When ordered W0.5Mo0.5Ru3 (P-6m2) (-1% (0001) biaxial strain) is calculated with GGA-PBEsol, the a is 5.386 Å, the unit cell dimension c is 4.343 Å, the density is 13.48 g/cc, the average nearest-neighbour interatomic distance is 2.670 Å, the shortest bond length from Ru to its first coordination sphere is 2.669 Å and the maximum distance from Ru to its first-shell neighbors is 2.705 Å.

When LaLuO3 (P3m1) (+1.5% biaxial strain in the (0001) plane) is calculated with GGA-PBEsol, the a is 3.785 Å, the unit cell dimension c is 5.754 Å, the density is 8.418 g/cc, the average nearest-neighbour interatomic distance is 2.259 Å, the shortest bond length from Lu to its first coordination sphere is 2.099 Å and the maximum distance from Lu to its first-shell neighbors is 2.211 Å.

We ran GGA-PBEsol on In6AlP4As3 (R3m) and found that its a is 4.176 Å, its unit cell dimension c is 71.77 Å, its density is 4.892 g/cc and its average nearest-neighbour interatomic distance is 2.530 Å.

We ran r2SCAN meta-GGA on copper(I) sulfide (P43212) (under uniaxial strain of +0.5% in the [110] direction) and found that its a is 4.066 Å, its unit cell dimension c is 10.58 Å, its density is 6.047 g/cc, its average nearest-neighbour interatomic distance is 2.274 Å, its shortest bond length from Cu to its first coordination sphere is 2.273 Å and its maximum distance from Cu to its first-shell neighbors is 2.733 Å. Measurements on Cu2S (tetragonal, P41212) find a density of 5.93 g/cm³ (quenched high-pressure form, specific gravity). Measurements on unstrained Cu2S (P43212) find a = 3.996, c = 11.287 Å (diffraction).

When Cu4In3GaO8 (P2/m) is calculated with GGA-PBEsol, the a is 5.594 Å, the b-axis length is 3.222 Å, the unit cell dimension c is 11.52 Å, the density is 6.366 g/cc, the average nearest-neighbour interatomic distance is 1.903 Å and the β angle of the conventional unit cell is 90.30 deg.

We ran GGA-PBE on Ba3Ti2SnO9 (Cmmm) (-1% (001) biaxial strain) and found that its a is 5.703 Å, its b-axis length is 17.11 Å, its unit cell dimension c is 4.118 Å, its density is 6.368 g/cc, its average nearest-neighbour interatomic distance is 2.163 Å and its shortest bond length from Ti to its first coordination sphere is 1.967 Å.

When ordered NiGe0.5Si0.5 (P21/m) (-1% (001) biaxial strain) is calculated with GGA-PBEsol, the a is 5.186 Å, the b-axis length is 3.339 Å, the unit cell dimension c is 11.39 Å, the density is 7.343 g/cc, the average nearest-neighbour interatomic distance is 2.286 Å and the shortest bond length from Ni to its first coordination sphere is 2.258 Å.

We ran rev-vdW-DF2 on ordered Sn0.25Ge0.75Se (Pm) (under uniaxial strain of +2% in the [100] direction) (remark: doubtful) and found that its a is 4.526 Å, its average nearest-neighbour interatomic distance is 2.616 Å and its shortest bond length from Sn to its first coordination sphere is 2.778 Å.

We ran GGA-PBE on W2GeSi3 (Amm2) (-1% uniaxial strain along [100]) and found that its a is 4.561 Å, its b-axis length is 4.616 Å, its unit cell dimension c is 7.987 Å, its density is 10.36 g/cc, its average nearest-neighbour interatomic distance is 2.622 Å and its shortest bond length from W to its first coordination sphere is 2.616 Å.

When Mo2SSe2Te (P3m1) (+0.8% (0001) biaxial strain) is calculated with PBE+D3(BJ), the a is 3.323 Å, the unit cell dimension c is 12.78 Å, the density is 6.926 g/cc, the average nearest-neighbour interatomic distance is 2.528 Å, the shortest bond length from Mo to its first coordination sphere is 2.433 Å and the maximum distance from Mo to its first-shell neighbors is 2.701 Å.

When AgCdCrF6 (P-31c) is calculated with PBE+U, the a is 5.705 Å and the unit cell dimension c is 9.278 Å.

We ran GGA-PBEsol on W2MoN3 (P-6m2) (under uniaxial strain of -3% in the [1-100] direction) and found that its a is 2.788 Å, its unit cell dimension c is 8.676 Å, its density is 14.12 g/cc, its average nearest-neighbour interatomic distance is 2.141 Å, its shortest bond length from Mo to its first coordination sphere is 2.196 Å and its maximum distance from Mo to its first-shell neighbors is 2.221 Å.

We ran r2SCAN meta-GGA on KMgBi (P4/nmm) and found that its a is 4.899 Å, its unit cell dimension c is 8.394 Å, its density is 4.491 g/cc and its average nearest-neighbour interatomic distance is 3.217 Å. In experiments on it, a = 4.881, c = 8.377 Å (295 K, powder X-ray diffraction).

When In2NSb (Pmn21) is calculated with r2SCAN meta-GGA, the a is 3.428 Å, the b-axis length is 8.828 Å, the unit cell dimension c is 5.953 Å, the density is 6.735 g/cc and the average nearest-neighbour interatomic distance is 2.355 Å.

We ran GGA-PBEsol on ordered CuS0.5Se0.5 (P3m1) (+2% (0001) biaxial strain) and found that its a is 3.911 Å, its unit cell dimension c is 16.66 Å, its density is 5.375 g/cc, its average nearest-neighbour interatomic distance is 2.290 Å, its shortest bond length from Se to its first coordination sphere is 2.262 Å and its maximum distance from Se to its first-shell neighbors is 2.395 Å.

When ordered ZrIn1.5Al1.5 (P-4m2) is calculated with GGA-PBE, the a is 4.303 Å, the unit cell dimension c is 8.636 Å, the density is 6.311 g/cc and the average nearest-neighbour interatomic distance is 3.012 Å.

When LiNbO3-type lithium tantalate (+2.4% (0001) biaxial strain) is calculated with GGA-PBE, the a is 5.318 Å, the unit cell dimension c is 13.74 Å, the density is 6.982 g/cc, the average nearest-neighbour interatomic distance is 1.979 Å, the shortest bond length from Li to its first coordination sphere is 2.151 Å and the maximum distance from Li to its first-shell neighbors is 2.329 Å. Measurements on unstrained LiTaO3 (R3c) find a = 5.151, c = 13.775 Å (synchrotron powder X-ray diffraction) and a density of 7450 kg/m³, or 7.45 g/cm³ (single crystal, trigonal 3m).

When rhombohedral AgBiSe2 (R-3m) is calculated with GGA-PBE, the a is 4.198 Å, the unit cell dimension c is 19.86 Å, the density is 7.807 g/cc and the average nearest-neighbour interatomic distance is 2.911 Å. Measurements on AgBiSe2 (R-3m) find a = 4.165, c = 19.793 Å (diffraction). Measurements on AgBiSe2 (P-3m1) find a density of 7.95 g/cm³ (300 K, X-ray density).

When Fe5NiO8 (R-3m) (-0.5% (0001) biaxial strain) is calculated with GGA-PBE (remark: not the ground state), the a is 5.930 Å, the unit cell dimension c is 14.72 Å, the density is 5.175 g/cc, the average nearest-neighbour interatomic distance is 1.957 Å, the shortest bond length from Fe to its first coordination sphere is 1.916 Å and the maximum distance from Fe to its first-shell neighbors is 2.064 Å.

When YScSb4 (Amm2) (P = 1.5 GPa) is calculated with GGA-PBE, the a is 4.394 Å, the b-axis length is 4.281 Å, the unit cell dimension c is 16.23 Å, the density is 6.755 g/cc, the average nearest-neighbour interatomic distance is 3.102 Å and the shortest bond length from Sb to its first coordination sphere is 3.067 Å.

We ran GGA-PBEsol on GaAlAsSb (P3m1) (at 1 GPa) and found that its a is 4.140 Å, its unit cell dimension c is 27.30 Å, its density is 4.809 g/cc, its average nearest-neighbour interatomic distance is 2.511 Å, its shortest bond length from As to its first coordination sphere is 2.450 Å and its maximum distance from As to its first-shell neighbors is 2.506 Å.

When ordered Sc0.8Al0.2N (R-3m) is calculated with GGA-PBEsol, the a is 3.108 Å, the unit cell dimension c is 37.90 Å, the density is 4.349 g/cc, the average nearest-neighbour interatomic distance is 2.185 Å, the shortest bond length from Sc to its first coordination sphere is 2.213 Å and the maximum distance from Sc to its first-shell neighbors is 2.217 Å.

We ran GGA-PBE on chalcopyrite-type LiPN2 (-1.5% (001) biaxial strain) and found that its a is 4.492 Å, its unit cell dimension c is 7.443 Å, its density is 2.916 g/cc, its average nearest-neighbour interatomic distance is 1.756 Å, its shortest bond length from P to its first coordination sphere is 1.651 Å and its maximum distance from P to its first-shell neighbors is 1.651 Å. As measured, unstrained LiPN2 (I-42d) has a = 4.575, c = 7.118 Å.

We ran GGA-PBE on Hf2Ni12P7 (P-6) and found that its a is 8.984 Å and its unit cell dimension c is 3.569 Å.